Task: estimate the DFT (r2SCAN) result for L12 Ni3Sn (111) (d_slab = 4.2 Å).
Answer: electron work function 4.69 eV

Q: What does EAM (force field) give for Ta6CuPd3 (Amm2)?
A: The atomic volume is 17.0 A^3/atom.

Task: estimate the hybrid DFT (HSE06) result for Ca3Cu2O5 (010) (Immm) (d_slab = 5.7 Å).
Answer: calculated min. direct gap 1.137 eV

Q: What does DFT (LDA) give for the (100) surface of MnGe4Se5 (I4) (8.7 Å film)?
A: The valence band maximum below the vacuum level is 4.32 eV.

Q: What does DFT (PBEsol) give for ordered Sn0.5Ge0.5 (0001) (P63/mmc) (hydrogen-terminated film, 14.1 Å thick)?
A: The density of states within about 0.2 eV of the Fermi energy is 0.026 states/eV per atom.

Q: What does N12 give for Ir12Ni3Ru (Immm) (remark: doubtful: it includes the strain energy of another functional's geometry)?
A: The mixing energy relative to Ir3Ni and Ir3Ru in the I4/mmm structure is 5.706 meV/atom.

Task: estimate the DFT (PBEsol) result for BaPd2Ge (R-3m).
Answer: density of states within about 0.2 eV of the Fermi energy 0.599 states/eV per atom, average Fermi velocity 5.550 10⁵ m/s, Hill-averaged shear modulus G_H 22.58 GPa, VRH Young's modulus 60.96 GPa, C11 125.3 GPa and C12 64.18 GPa

Q: What does r2SCAN+D3(BJ) give for the Zn_Mo defect in wolframite-type magnesium molybdate (sublattice concentration 1/4)?
A: The calculated maximum gap around the Fermi energy is 1.302 eV and the calculated energy of the lowest unoccupied state relative to the highest occupied state is 0.748 eV.
Experimentally, undoped MgMoO4 (C2/m) has a band gap of 4.97 eV (single crystal, optical absorption edge).

Task: estimate the hybrid DFT (HSE06) result for La6RuPt2Pd (R3).
Answer: density of states within about 0.4 eV of the Fermi energy 0.652 states/eV per atom

Task: estimate the DFT (PBEsol) result for HfZrZn2Ga4 (I4/mmm).
Answer: formation energy from the elements -0.49 eV per atom

Q: What does vdW-DF give for the As_C defect in H3Sn2PCO3Cl2 (P-1) (sublattice concentration 1/4) (remark: doubtful: it includes the strain energy of another functional's geometry)?
A: The energy of substitution is 3.20 eV.

Task: estimate the DFT (r2SCAN) result for Na substituting for Ti (site 2 of 2) in D024 TiPt3 (P63/mmc) (1 in 8).
Answer: density of states within about 0.4 eV of the Fermi energy 0.475 states/eV per atom

Task: estimate the DFT (PBEsol) result for the (001) surface of Mg2Y6C (C2/m) (17.1 Å film).
Answer: surface energy 1.01 J/m²

Q: What does DFT (PBEsol) give for HfZn3Ga3 (R-3m)?
A: The atomic volume is 17.4 A^3/atom.

Task: estimate the DFT (r2SCAN) result for Ag2Al (001) (P4/nmm) (d_slab = 12.0 Å).
Answer: average nearest-neighbor distance 2.852 Å, distance between the top and bottom atomic planes of the slab 10.37 Å and shortest interatomic contact 2.849 Å

Q: What does DFT (PBEsol) give for the V_La (q = 0) defect (14-fold site) in La3Rh2In3 (P-1) (supercell size: 32 atoms)?
A: The density of states within about 0.4 eV of the Fermi energy is 0.617 states/eV per atom.

Q: What does DFT (r2SCAN) give for the V_Zn (q = 0) defect (14-fold site) in Ru4Zn2SnGe (P4/mmm) (supercell size: 32 atoms)?
A: The mean outward displacement of first-shell atoms from the defect site is 0.005 Å and the displacement d_max of the most displaced host atom is 0.076 Å.

Q: What does PET-OMAD-S (machine-learned potential) give for CdZn2S3 (P31m)?
A: The atomic volume is 21.0 A^3/atom.

Q: What does MACE-MPA-0 (machine-learned potential) give for the H_i (q = 0) defect in silicon-III (32-atom cell, μ_i = μ_i(pure element))?
A: The ΔE_f is 0.30 eV.

Task: estimate the mBEEF result for WC-type hafnium monosulfide (P-6m2).
Answer: density of states within about 0.4 eV of the Fermi energy 0.092 states/eV per atom

Task: estimate the hybrid DFT (HSE06) result for the Cd_Mg defect (site 3 of 3) in Mg2Pt3Al (Cmmm) (sublattice concentration 1/12).
Answer: energy of substitution 0.89 eV

Task: estimate the MACE-MPA-0 (machine-learned potential) result for Ca3Zn2Ga (P-3m1).
Answer: atomic volume 24.9 A^3/atom

Q: What does DFT (PBEsol) give for a neutral Pd-on-W antisite in Mg2WPd9 (P4/mmm) (48-atom cell, from the pure elements)?
A: The ΔE_f is 0.41 eV.

Task: estimate the DFT (r2SCAN) result for the Ar_i (q = 0) defect in MgZr3C2 (P63/mmc) (36-atom cell, μ_i = μ_i(pure element)).
Answer: ΔE_f 3.45 eV